First-principles data

r²SCAN+rVV10 run on scandium antimonide (ScSb) [P6_3/mmc], at 2 GPa finished: V/N = 25 A^3/atom [expt.: ScSb (Fm-3m) at ambient pressure: volume 25.05 Å³/atom (diffraction)]
DFT-PBEsol run on Ni2Sc [Fd-3m] finished: V/N = 13 A^3/atom [expt.: volume 13.72 Å³/atom (diffraction)]
r²SCAN+D3(BJ) run on Sb4Se3 [Pnma], at 0.5 GPa finished: V/N = 32 A^3/atom
DFT-HSE06 run on L21 AlCo2Ta, -2.25% uniaxial strain along [110] finished: V/N = 13 A^3/atom
DFT-r2SCAN run on PtHfS2 [R-3m] finished: V/N = 20 A^3/atom
DFT-PBEsol run on CaPdO3 [P6322] finished: V/N = 13 A^3/atom
DFT-r2SCAN run on Rh2O3(II)-type gallium oxide, +1% biaxial strain in the (100) plane finished: V/N = 9 A^3/atom [expt.: unstrained Ga2O3 (C2/m): volume 10.44 Å³/atom (273 K, diffraction)]
EAM (force field) run on CuAg2Mo2 [I4mm] (remark: doubtful: it relaxed to a cell whose proportions differ from the given one's by over 8%) finished: V/N = 16 A^3/atom